Computed values

compound; space group; case; method; remark; result; lab value
ScIn₂S₄; No. 12; -; r2SCAN meta-GGA; -; incompressibility 49 GPa; -
PrPt₈P₂; No. 12; (112̄) slab; r2SCAN meta-GGA; -; surface energy per unit area 1.5 J/m2; -
Er₃Co₂Ge₄; No. 12; (201̄) slab; r2SCAN meta-GGA; -; surface energy per unit area 1.3 J/m2; -
carlfriesite (CaTe₃O₈); -; -; r2SCAN meta-GGA; -; "average sound velocity v_m 3.07 km/s; longitudinal sound velocity along the fastest direction 6.76 km/s; minimum sound velocity over all directions 2.21 km/s; characteristic acoustic impedance of the polycrystalline material 26.8 MRayl; κ_min (Cahill, 300 K) 0.93 W/m-K"; -
Mn₄Fe₂Ga₃; No. 139; (109) slab; r2SCAN meta-GGA; -; surface energy per unit area 1.3 J/m2; -
ScHfN₂; No. 194; -; r2SCAN meta-GGA; -; "rms Fermi velocity 4.81 10⁵ m/s; ω_p,a 3.83 eV; Drude plasma frequency for E ∥ b 3.83 eV; ω_p,c 4.86 eV"; -
LaHf₂Ir₂; No. 139; -; r2SCAN meta-GGA; -; "modulus of elasticity in shear 32 GPa; Young's modulus (Y) 89 GPa"; -
Li₂Pd₃Pt; No. 12; -; the Boltzmann equation for a metal (on r²SCAN's electron-phonon coupling, with PBEsol's spin-orbit correction); -; "electron λ_mfp (300 K, r2SCAN, any SOC correction applied) 8.0 nm; phonon-limited electrical resistivity at room temperature (r2SCAN, including any spin-orbit correction) 15.26 micro-ohm cm; line resistivity at 8 nm linewidth and 300 K (square cross-section, r2SCAN with any spin-orbit coupling correction) 24.5 micro-ohm cm; electron transport relaxation time τ_tr at room temperature (Drude model, r2SCAN, incl. any SOC correction) 14.8 fs; ratio of the largest to the smallest principal resistivity 1.59; electron-phonon resistivity at room temperature along the direction of highest conductivity 12.67 micro-ohm cm"; -
antiperovskite Mn4N; Pm-3m; -; r²SCAN, for the best-conducting or the mean polarisation; above a zero of ε1 at 0.65 eV that is too damped to count; lowest plasmon energy (best-conducting or mean polarization) 12.90 eV; -
silicon monotelluride; No. 36; -; HSE06 hybrid DFT; -; theoretical band gap 1.0 eV; SiTe (amorphous): optical gap = 1.24 eV (mobility edge to mobility edge transition, pump-probe reflectivity)
monoclinic hafnia; No. 14; -; an optimally tuned hybrid (PBE-based, with a spin-orbit correction); -; theoretical band gap indirectness (E_dir − E_g) from the optimally tuned hybrid 0.08 eV; -
Sc3As2Te; C2/m; -; r2SCAN meta-GGA; -; incompressibility 83 GPa; -
Mg3ZnTe4; I-42m; -; r2SCAN meta-GGA; -; theoretical band gap 2.7 eV; -
GeV₂O₆; No. 136; -; r²SCAN+U; -; net spin moment 0.0 μ_B/atom; -
Sr₅W₃O₁₄; No. 41; (100) slab; r2SCAN meta-GGA; -; surface energy per unit area 0.9 J/m2; -
BaSnS₂; No. 14; -; r2SCAN meta-GGA; -; net spin moment 0.0 μ_B/atom; -
Cu₂SiSe₃; No. 9; -; HSE06 hybrid DFT; -; ΔE_f -0.4 eV per atom; -
Cu₄TiTe₄; No. 121; -; DD-r²SCANH with spin-orbit coupling; -; theoretical band gap 1.4 eV; -
Si2BP; Pna21; (110) surface; r2SCAN meta-GGA; -; surface energy per unit area 1.4 J/m2; -
Sc₄P₃S; No. 65; -; r2SCAN meta-GGA; -; electron-phonon resistivity at room temperature along the direction of highest conductivity 13.55 micro-ohm cm; -
Fe4Ni; Fmmm; -; r2SCAN meta-GGA; -; net spin moment 2.3 μ_B/atom; Fe0.8Ni0.2 (alloy): saturation moment per atom = 2.22 μB
tricalcium uranate; No. 148; -; r2SCAN meta-GGA; -; ΔE_f -3.4 eV per atom; Ca3UO6 (phase not stated): formation enthalpy = -3305.4 kJ/mol (298.15 K, solution calorimetry)
potassium manganese chloride; No. 62; (110) slab; r²SCAN+rVV10; -; surface energy per unit area 0.3 J/m2; -
CsCu₃TiSe₄; No. 11; -; HSE06 hybrid DFT; -; "ω_max(Γ) in HSE06 without LO-TO splitting 379 cm⁻¹; absolute Raman efficiency of the dominant line in the 150 to 450 cm⁻¹ window at the HSE06 level 1177.2 10⁻⁹ per cm and steradian; HSE06 differential Raman cross section per unit volume summed over all non-LO lines between 150 and 450 cm⁻¹ 2137.5 10⁻⁹ per cm and steradian; area of the dominant Raman band in the 150–450 cm⁻¹ window normalised to the whole-spectrum area, from the HSE06 hybrid functional 30 %; HSE06 frequency of the most intense Raman mode in the 150–450 cm⁻¹ range 221 cm⁻¹"; -
Ca2IrO3; Immm; -; r2SCAN meta-GGA; -; "theoretical density 6.80 g/cc; signed distance to the hull of all other phases (positive above) 175 meV/atom; E_coh per atom 5.53 eV per atom; total density of states (TDOS) at E_F 0.33 per eV per atom"; -
Hf₂NbC₃; No. 164; -; r2SCAN meta-GGA; -; ΔE_f -1.0 eV per atom; -
Cu5O2(AsO4)2; P-1; -; HSE06 hybrid DFT; with a line 85% as strong at 66 cm⁻¹; wavenumber of the most intense Raman band calculated with HSE06 867 cm⁻¹; -
AgCd2GaSe4; Cm; -; G0W0 with spin-orbit coupling; -; theoretical band gap 0.5 eV; AgCd2GaSe4 (Pmn21): band gap = 1.7 eV (293 K, optical absorption edge)
Zr₂Co₂Zn; No. 127; -; r²SCAN+rVV10; -; incompressibility 128 GPa; -
B₂AsP; No. 122; -; strained cells' levels (r²SCAN, without spin-orbit coupling); -; hole deformation potential 4.1 eV; -
CdZn3S4; I-42m; (102) surface; r2SCAN meta-GGA; -; surface energy per unit area 0.5 J/m2; -
Cs2IrOCl5; Cmcm; (110) surface; r2SCAN meta-GGA; -; surface energy per unit area 0.1 J/m2; -